- YScCl2 [P2/m]: LDA density of states within about 0.2 eV of the Fermi level 1.098 states/eV per atom
- ScTaO4 [Pc]: PBE formation energy -3.16 eV per atom
- Heusler LiIrGa2: r²SCAN density of states within about 0.4 eV of the Fermi level 0.369 states/eV per atom
- Zn2AlCr3S8 [R-3m]: PET-OMat-S (machine-learned potential) transverse speed of sound in a polycrystal 3.216 km/s, elastic Debye temperature 407.6 K
- rock-salt HfN, (001) face, 6.7 Å thick: LDA (remark: doubtful: it includes the strain energy of another functional's geometry) surface energy 1.91 J/m²
- Ni2B [I4/mcm], (101) surface, 6.4 Å film: PBE density of states within about 0.2 eV of the Fermi level 0.660 states/eV per atom
- GaN, two-dimensional structure: vdW-DF-cx electron affinity 3.03 eV
- Ga2NAs [P3m1], (11-20) face, 7.3 Å thick: RPBE (remark: doubtful: it includes the strain energy of another functional's geometry) surface energy -0.05 J/m²
- ordered Sn0.5Ge0.5O2 [P21/c], (010) face, 7.0 Å thick: PBE surface energy 0.89 J/m²
- SnPbSTe [R3m], (11-20) face, 4.4 Å thick: LDA calculated band gap 1.09 eV
- NaCl-type ScS, (110) face, 5.5 Å thick: r²SCAN+rVV10 work function 2.81 eV
- LiPdGa2 [Fm-3m]: PBE lattice constant a 6.186 Å, density 7.094 g/cm³, mean distance to the nearest neighbour 2.679 Å, shortest distance between two atoms 2.679 Å; vs lab value: a = 6.055 Å (diffraction)